Simulation summary

With BEEF-vdW, we obtain for Ag10Zn2AsP (space group I4/mmm) a mean atomic volume of 19.2 Å3/atom. Calculations on Au1 Cl1 Te2 (space group Cm, monoclinic) with r2SCAN meta-GGA yield a mean atomic volume of 29.0 Å3/atom. Measurements on Au1 Cl1 Te2 (Cmcm) find a volume of 26.16 Å³/atom (diffraction).